Simulation summary

crystal & symmetry & case & functional & result & expt. \\
\hline
Cd$_{3}$HgZn$_{6}$S$_{10}$ & Pm, #6 & - & PET-MAD-S 1.6+D3(BJ) (machine-learned potential) & V/N 21.5 Å³ per atom & - \\
r-BN & R3m, #160 & P = 4.5 GPa & hybrid DFT (HSE06) & theoretical direct gap E$_{g}$,dir 6.170 eV & BN (hexagonal (layered), P63/mmc): smallest direct gap 6.42 eV (film, 300 K, photocurrent excitation spectroscopy) \\
W$_{2}$TiS$_{2}$Se$_{2}$Te$_{2}$ & P3m1, #156 & - & r2SCAN+D3(BJ) & V/N 21.8 Å³ per atom & - \\
SnSiO$_{4}$ & Cc, #9 & shear strain of +3% between the [001] and [010] directions & DFT-PBEsol & total energy per atom referenced to zero strain 0.293 meV atom⁻¹; shearing stress (τ) 0.205 GPa & - \\